Computed values

Compound, Symmetry, System, measured, Functional, Remark, Result
In6Cu3Hf2La, C2/m, -, -, r2SCAN, -, theoretical density 9.164 g/cm3; average nearest-neighbor distance 2.933 Å; lattice parameter along the a axis 10.72 Å; lattice constant b 6.177 Å; cell length c 7.526 Å; β (conventional cell) 90.16 °
PbMg2S3, P-3m1, "(0001) biaxial strain, ε∥ = +2%, ε⊥ = 0", -, TASK, -, calculated energy gap 2.4 eV
Al2Cu3Ag, P3m1, -, -, PET-OMat-S (machine-learned potential), -, formation enthalpy 0.0 eV atom⁻¹
CaHAs, Pnma, -, -, PET-MAD-S 1.6 (machine-learned potential), -, compression modulus 45 GPa
Sc4ZnAs4S, R3m, -, -, r2SCAN, -, formation enthalpy -1.1 eV atom⁻¹
Li2RbAs, R3m, -, -, HSE06, -, calculated smallest direct gap 0.836 eV
KRb2Ag3Sb2, R-3m, -, -, PBEsol, -, compression modulus 20 GPa
La3As2S, P-3m1, -, -, HSE06, without LO-TO splitting, highest Γ-point phonon frequency 225 1/cm
B4AsN3, P-43m, -, -, PBEsol0, -, calculated energy gap 2.2 eV
PbCdCu2Te4, I-42m, -, -, MACE-MPA-0 (machine-learned potential), -, G_VRH 9.64 GPa; Hill-averaged Young's modulus 26.55 GPa; C11 45.51 GPa; C12 32.74 GPa; C13 31.21 GPa; C33 44.25 GPa
Heusler GaCo2Fe, -, +2.4% isotropic strain within the (001) plane, unstrained GaCo2Fe (Fm-3m): volume = 11.80 Å³/atom (diffraction), HSE03, -, V/N 12 A^3/atom
ordered CuZn0.5Cd0.5VO4, C2/m, +1.5% isotropic strain within the (001) plane, -, r2SCAN, -, average high-frequency dielectric constant 5.983; directionally averaged long-wavelength refractive index 2.446
Ag2Sr2AsPO8, Amm2, -, -, DD-RSH-CAM+SOC, -, calculated smallest direct gap 6.239 eV
AlNiRuMo, F-43m, using the TiRuNiAl cell parameters, -, PBEsol, without LO-TO splitting, highest Γ-point phonon frequency 322 1/cm
TaKAs2, I-42d, -, -, HSE06, -, V/N 34 A^3/atom
Pt2Se3S, P2/m, -, -, rev-vdW-DF2, -, DOS within ~0.4 eV of EF 0.181 states/eV per atom; ΔE_mix vs. R-3m PtS2 and R-3m PtSe2 4.329 meV/atom
FeInF6, P-1, "uniaxially strained by -1.5% along [11-20], zero transverse strain", -, HSE06, -, calculated energy gap 5.1 eV
Mg3BN3, P4/mmm, +3% biaxial strain in the (001) plane, -, r2SCAN, -, calculated smallest direct gap 0.583 eV
PbSnSi2O8, Cmmm, -, -, PBEsol, without LO-TO splitting, highest Γ-point phonon frequency 793 1/cm
Ga2Fe, Pmmm, -, -, optB86b-vdW+SOC, -, DOS within ~0.4 eV of EF 0.642 states/eV per atom; largest on-site spin moment 0.860 μ_B; maximum absolute m_orb over all atomic sites 0.050 μ_B
ZrSi4C5, P3m1, using the TiSi4C5 cell parameters, -, RS-DDH, -, calculated energy gap 1.6 eV
ordered ScSe0.5Te0.5, C2/m, -, -, LDA, -, DOS within ~0.4 eV of EF 0.616 states/eV per atom
In3AgP2Te2, P-4m2, -, -, GAM, -, C44 20.99 GPa; Poisson's ratio νH in the Hill approximation 0.294; vL (polycrystal) 3.565 km s⁻¹; transverse sound velocity vt of the polycrystalline aggregate 1.927 km s⁻¹; Debye temperature derived from elastic moduli 202.8 K
ordered LaIn0.5Ga1.5Al2, Amm2, -0.8% axial strain in the [001] direction, -, r2SCAN, -, calculated energy gap 0.0 eV
SnTi2N, R-3m, -, -, PET-OMAD-S (machine-learned potential), -, compression modulus 138 GPa
ordered Ba2Zn0.5Cd0.5, Cmmm, -, -, PET-OMat-S (machine-learned potential), -, V/N 46 A^3/atom
TaK2FrO4, I-42m, -, -, MS1, -, V/N 23 A^3/atom
Ca6ZrO8, Fm-3m, -, -, SCAN, doubtful, direction-averaged hole mass mh (harmonic mean) 1.440 m₀
RuPSe, P21/c, at 12 GPa, -, optPBE-vdW, -, lowest q = 0 optical phonon frequency ν_opt (minus sign if imaginary) 134.6 1/cm
tetragonal SiS2, I-42d, -1.6% biaxial strain in the (001) plane, unstrained SiS2 (I-42d): volume = 21.34 Å³/atom (diffraction), PET-OMat-S (machine-learned potential), -, V/N 23 A^3/atom
In2ScN3, P3m1, -1% isotropic strain within the (0001) plane, -, PET-MAD-S 1.6 (machine-learned potential), -, strain energy 2.636 meV/atom; mean in-plane normal stress in the tension-positive convention -2.806 GPa
Ca2Al2Se5, P-3m1, -, -, vdW-DF3-opt1, -, formation enthalpy -1.4 eV atom⁻¹